* Sc2Te (space group I4/mmm): PET-OMat-S (machine-learned potential) (remark: without LO-TO splitting) maximum zone-center phonon frequency (no LO-TO splitting) 275 cm⁻¹
* YMgPd6 (space group P4/mmm, tetragonal): PET-MAD-S 1.6 (machine-learned potential) bulk modulus K 125 GPa
* Sc2RuMg (space group P4/mmm), at 1.5 GPa: r2SCAN cell parameter a 3.242 Å, cell parameter along the c axis 7.524 Å, D_calc 4.522 g/cm³, average nearest-neighbor distance 2.861 Å, ⟨dNN⟩ (Mg site, 14-fold coordination) 3.301 Å
* Ba2Ga2TaNbO10 (space group P-1, triclinic), +2.4% biaxial strain in the (001) plane, other dimensions held: PBEsol elastic strain energy 14.11 meV per atom, average in-plane stress (σxx + σyy)/2 (tensile > 0) 6.297 GPa
* LaAuSi2 (space group R-3m, rhombohedral): vdW-DF3-opt1 (remark: doubtful: it includes the strain energy of another functional's geometry) formation energy from the elements -0.53 eV per atom
* CoNi3 (space group R-3m, rhombohedral): PBEsol net magnetic moment μ 0.86 μB per atom [expt.: Co0.25Ni0.75 (alloy, Fm-3m): saturation moment per atom = 0.89 μB]
* C15 TaV2: mBEEF formation energy from the elements -0.08 eV per atom
* Mg2PH (space group R-3m, rhombohedral): PBEsol (remark: without LO-TO splitting) maximum zone-center phonon frequency (no LO-TO splitting) 1686 cm⁻¹
* Co2SbAsS2 (space group P21), +3% uniaxial strain along [001]: r2SCAN elastic strain energy 11.77 meV per atom, uniaxial stress (+ tensile, − compressive) 7.856 GPa
* RbAgZrF6 (space group P312): TASK calculated direct gap Eg,dir 5.411 eV
* CdIn2S4 (cadmium thioindate) (space group P-42m, tetragonal): r2SCAN volume 26.1 Å3/atom [expt.: CdIn2S4 (Fd-3m): volume = 22.48 Å³/atom (diffraction)]
* AlSbO4 (space group Cmcm), on the lattice of AlAsO4: PBEsol calculated direct gap Eg,dir 1.284 eV